Computed values

formula & symmetry & method & remark & result & experiment \\
\hline
chalcopyrite ZnSnP2 & I-42d & HSE06+D3 & - & formation energy from the elements -0.24 eV atom⁻¹ & formation enthalpy -86.6 kJ/mol, or -0.224 eV/atom \\
orthorhombic TbMnO$_{3}$ & - & PBE+U & - & formation energy from the elements -2.93 eV atom⁻¹ & - \\
CoBr$_{2}$ (cobalt bromide) & P$\bar{3}$m1 & PBE+D3 & D3 may have made this false & calculated E$_{g}$ 0.33 eV & CoBr2 (P-3m1): band gap 3.0 eV (film, 1 layer, scanning tunnelling spectroscopy) \\
GdAlO3 perovskite & Pnma & optB88-vdW & in its own antiferromagnetic order & magnetic moment per atom 0.00 Bohr magnetons per atom & - \\
diopside (CaMgSi$_{2}$O$_{6}$) & - & rev-vdW-DF2 & - & calculated E$_{g}$ 5.12 eV & - \\
ZnAl2O4 spinel & Fd-3m & r²SCAN0 & - & formation energy from the elements -2.98 eV atom⁻¹ & formation enthalpy -2067 kJ/mol (cubic) \\
K2NiF4-type Ba$_{2}$ZrS$_{4}$ & - & revPBE & - & unit cell dimension a 5.033 Å; lattice parameter c 15.932 Å & a = 4.854, c = 15.911 Å (single crystal, 100 K, single-crystal X-ray diffraction) \\
wurtzite GaN & - & PBE+D3 & - & unit cell dimension a 3.196 Å; lattice parameter c 5.208 Å & a = 3.189, c = 5.186 Å (wurtzite, 298 K) \\